Crystal  Symmetry  System  Theory  Remark  Result  measured
hexagonal GeSb4Te7  P-3m1  -  r2SCAN+rVV10  -  calculated maximum bandgap in the neighbourhood of the Fermi energy 0.331 eV; calculated HOMO-LUMO gap 0.331 eV  GeSb4Te7 (amorphous): optical gap = 0.5 eV (film, optical transmission)
InGa7P8  Amm2  -  DD-r2SCANH  -  calculated maximum bandgap in the neighbourhood of the Fermi energy 2.330 eV; calculated HOMO-LUMO gap 2.330 eV  -
FeGe₃  P1̄, triclinic  -  B3LYP  -  calculated maximum bandgap in the neighbourhood of the Fermi energy 0.490 eV; calculated HOMO-LUMO gap 0.490 eV  -
Mn₂SCl₂  C2/m, monoclinic  -  HSE06+SOC  -  calculated maximum bandgap in the neighbourhood of the Fermi energy 3.852 eV; calculated HOMO-LUMO gap 3.852 eV; largest on-site spin moment 4.505 Bohr magnetons; highest atom-resolved orbital moment mL in absolute value 0.001 Bohr magnetons  -
ilmenite CdSnO3  R-3  -  DD-PBE0  -  calculated maximum bandgap in the neighbourhood of the Fermi energy 3.313 eV; calculated HOMO-LUMO gap 3.313 eV  band gap = 3.07 eV (ilmenite)
Zn3Al2Zr3N8  Cm  neutral Zn interstitial, 32-atom cell  PBEsol  -  calculated maximum bandgap in the neighbourhood of the Fermi energy 0.944 eV; calculated HOMO-LUMO gap 0.390 eV  -
LiNbO3-type ZnTiO₃  -  Cr-on-Ti substitution (Cr_Ti), 1 in 8  vdW-DF2  doubtful  calculated maximum bandgap in the neighbourhood of the Fermi energy 0.867 eV  undoped ZnTiO3 (R-3): band gap = 3.1 eV
K₂Na₂SSe  P4mm, tetragonal  -  HSE12  -  calculated maximum bandgap in the neighbourhood of the Fermi energy 3.470 eV; calculated HOMO-LUMO gap 3.470 eV  -
wolframite-type MgMoO4  P2/c  Pb substituting for Mg, 1 in 4  DD-RSH-CAM  -  calculated maximum bandgap in the neighbourhood of the Fermi energy 3.251 eV; calculated HOMO-LUMO gap 3.251 eV  MgMoO4 (C2/m): optical gap = 4.97 eV (the energy at which the edge's Urbach tails converge, from 100 to 500 K, by optical absorption, on a single crystal)
BeAs₂  P2₁/c, monoclinic  -  GW (G0W0@r2SCAN)  -  calculated maximum bandgap in the neighbourhood of the Fermi energy 1.281 eV; calculated HOMO-LUMO gap 1.281 eV  -
AgHg2BSe4  I-4  Ga substituting for Hg (site 1 of 2), 1 in 8  HSE06  -  calculated maximum bandgap in the neighbourhood of the Fermi energy 0.539 eV; calculated HOMO-LUMO gap 0.000 eV  -
CdZn₅S₄Te₂  P3m1, trigonal  P-on-S substitution (P_S) (site 4 of 4), 1 in 16  PBEsol  -  calculated maximum bandgap in the neighbourhood of the Fermi energy 0.464 eV; calculated HOMO-LUMO gap 0.000 eV  -
Cd4SiSe6  Cc  In substituting for Si, 1 in 4  LDA  -  calculated maximum bandgap in the neighbourhood of the Fermi energy 0.244 eV; calculated HOMO-LUMO gap 0.000 eV  undoped Cd4SiSe6 (monoclinic, Cc): band gap = 1.95 eV
Fr₂MoAgBr₆  Fm3̄m, cubic  Rb-on-Fr substitution (Rb_Fr), 1 in 8  HSE06  -  calculated maximum bandgap in the neighbourhood of the Fermi energy 2.126 eV; calculated HOMO-LUMO gap 2.126 eV; net μ_spin per cell 12 Bohr magnetons; largest on-site spin moment 2.575 Bohr magnetons  -
In₄Al₂P₅Sb  P1, triclinic  neutral vacant In site (Va_In) (site 3 of 4), 48-atom cell  PBEsol  -  calculated maximum bandgap in the neighbourhood of the Fermi energy 0.661 eV; calculated HOMO-LUMO gap 0.000 eV  -
Hg₂SO₄  P2/c, monoclinic  neutral vacant Hg site (Va_Hg), 28-atom cell  PBEsol+D3  -  calculated maximum bandgap in the neighbourhood of the Fermi energy 1.744 eV; calculated HOMO-LUMO gap 1.744 eV  -